Ti2Sn3O10 (Cmm2); DFT (r2SCAN); calculated least direct gap: 2.34 eV; calculated band gap with spin-orbit coupling: 2.34 eV
CaCoN (P4_2/mmc, No. 131); DFT (r2SCAN); calculated least direct gap: 0.19 eV
Sr3ScRhO6 (R-3c); DFT (r2SCAN); calculated least direct gap: 2.78 eV
BSe (R-3m, No. 166); r2SCAN+rVV10; calculated least direct gap: 3.25 eV
BaIn2O4 (P2_1/m, No. 11); DFT (r2SCAN); calculated least direct gap: 2.90 eV; vs experiment: BaIn2O4 (monoclinic, P21/c): band gap = 2.8 eV (powder, diffuse reflectance)
I2O5 (P21/c); DFT (r2SCAN); calculated least direct gap: 3.28 eV; calculated band gap with spin-orbit coupling: 3.14 eV
MgIn2Se4 (R-3m); r2SCAN+rVV10; calculated least direct gap: 0.85 eV
F3Sn (Fm-3m, No. 225); DFT (r2SCAN); calculated least direct gap: 3.91 eV; calculated band gap with spin-orbit coupling: 3.37 eV
Al12CaO27Si4 (P-3, No. 147); DFT (r2SCAN); calculated least direct gap: 6.55 eV
BaI2·2H2O (C2/c); DFT (r2SCAN); calculated least direct gap: 4.47 eV; calculated band gap with spin-orbit coupling: 4.22 eV
trigonal Cr2K3NaO8; DFT (r2SCAN); calculated least direct gap: 3.32 eV
CrMo2Se2S4 (R3m); r2SCAN+rVV10; calculated least direct gap: 0.72 eV
chalcopyrite As2BeSn (I-42d, No. 122); DFT (r2SCAN); calculated least direct gap: 1.21 eV; calculated band gap with spin-orbit coupling: 0.88 eV
SrPdTeO6 (P312); DFT (r2SCAN); calculated least direct gap: 2.13 eV; calculated band gap with spin-orbit coupling: 2.06 eV
CoN2OSr3 (P4/mmm, No. 123); DFT (r2SCAN); calculated least direct gap: 0.82 eV
KYW2O8 (C2/c); DFT (r2SCAN); calculated least direct gap: 4.13 eV; calculated band gap with spin-orbit coupling: 4.09 eV; vs experiment: band gap = 4.3 eV (single crystal)